Computed values

We ran r²SCAN on ZnNi2AuN (P4/mmm) and found that its energy of formation is -0.02 eV/atom.

We ran r²SCAN on beta-SrSi2 (I41/amd) and found that its volume is 22.8 Å³/atom. Experiment gives SrSi2 (I41/amd) a volume of 22.63 Å³/atom (diffraction).

When CsRb2LaI6 (R3) is calculated with GGA-PBEsol, the volume is 54.1 Å³/atom.

When TiIrGe (F-43m) is calculated with HSE, the calculated band gap is 0.00 eV. As measured, TiIrGe (Pnma) has a band gap of 0 eV (a metal, no gap).

When Sr2Ir2GaSn (P4mm) is calculated with GGA-PBEsol, the calculated band gap is 0.00 eV.

We ran PET-MAD-S 1.6 (machine-learned potential) on LaGa6Zn (P4/mmm) and found that its shear modulus (Hill average) is 27.00 GPa, its Young's modulus (Hill average) is 72.32 GPa, its elastic constant C11 is 93.10 GPa, its elastic constant C12 is 71.61 GPa, its elastic constant C13 is 53.50 GPa and its elastic constant C33 is 133.8 GPa.

We ran GGA-PBEsol on zinc blende BeO (at 4 gigapascals) and found that its mean lattice thermal conductivity at 300 K is 450.8 W/(m K) and its mean lattice thermal conductivity at 300 K with a single isotope of each element is 461.7 W/(m K). Measurements on BeO (P63mc) at ambient pressure find a thermal conductivity of 272 W/(m K) (300 K, 99.5% BeO).

When SiO2 (I-42d) is calculated with GAM, the static permittivity is 4.0. Experimentally, SiO2 (amorphous, quartz glass) has a static permittivity of 3.8.